formula	symmetry	system	measured	method	remark	result
ordered Mg0.5Cd0.5S	R-3m	-	-	DFT-LDA	-	m_e* 0.27 m_0
InGa2AlO6	R3	-	-	SevenNet-0 (machine-learned potential)	-	average volume per atom 10.4 Å³/atom
RbYCdN2	Ima2	-	-	DFT-LDA	doubtful: the gap is so narrow that the bands may be inverted	direction-averaged hole mass m_h (harmonic mean) 1.593 m_0
In2AlSb3	I-4m2	-	-	HSE06@PBE	-	calculated minimum direct energy gap 0.872 eV
GeSn2C3	P3m1	under 2 GPa	-	r2SCAN meta-GGA	-	calculated E_g 0.00 eV
HfNbTi2Si4	Pmmm	under 2 GPa	-	r2SCAN meta-GGA	-	cell parameter a 3.629 Å; lattice parameter b 4.481 Å; lattice parameter c 7.547 Å; mass density 6.488 g cm⁻³; ⟨d_NN⟩ 2.591 Å; shortest Nb–neighbor distance in the first coordination shell 2.664 Å
body-centered cubic gold	-	-	Au (Fm-3m): volume 16.96 Å³/atom (diffraction)	DFT (PBE)	doubtful	average volume per atom 18.0 Å³/atom
La2NCl3	Ibam	+1% biaxial strain in the (001) plane	-	DFT (PBEsol)	-	energy difference ΔE with respect to the unstrained lattice 1.228 meV atom⁻¹; ⟨σ_∥⟩ (tension positive) 0.916 GPa